Simulation summary

At the rev-vdW-DF2 level, (SCl₂)(I₂) in C2/c shows a volume per atom of 34.1 Å³/atom. According to r2SCAN, ZnWO₄ in P2/c has a volume per atom of 10.9 Å³/atom. Measurements on it find a volume of 11.07 Å³/atom (293 K, diffraction). According to PBEsol, K₃Sc₂V₃O₁₂ in Ia-3d has a volume per atom of 13.7 Å³/atom. According to r2SCAN, CsTaB₂O₆ in Amm2 has a volume per atom of 14.6 Å³/atom. Experiment gives CsTaB2O6 (Pmn21) a volume of 14.41 Å³/atom (diffraction). According to r²SCAN+rVV10, ordered GeTe₀.₅Se₀.₅ in R3m has a volume per atom of 25.0 Å³/atom. At the vdW-DF-cx level, RbAuS in Cmcm shows a volume per atom of 29.1 Å³/atom. In the lab, it shows a volume of 29.63 Å³/atom (diffraction). According to r²SCAN+rVV10, MgS₂ in Pa-3 has a volume per atom of 18.8 Å³/atom. At the r²SCAN+D3 level, SrGaSiH in P-3m1 shows a volume per atom of 18.5 Å³/atom. In experiments on SrGaSiH (P3m1), the volume is 19.00 Å³/atom (diffraction). According to r2SCAN, Li₃HgCd₂Sb₃ in I-4m2 has a volume per atom of 24.9 Å³/atom. According to r2SCAN, SrAlSi3 in I4mm has a volume per atom of 20.3 Å³/atom. At the r2SCAN level, CaBeAs2 in P21/m shows a volume per atom of 19.2 Å³/atom. According to r2SCAN, PtTiO₄ in Cmmm has a volume per atom of 10.7 Å³/atom.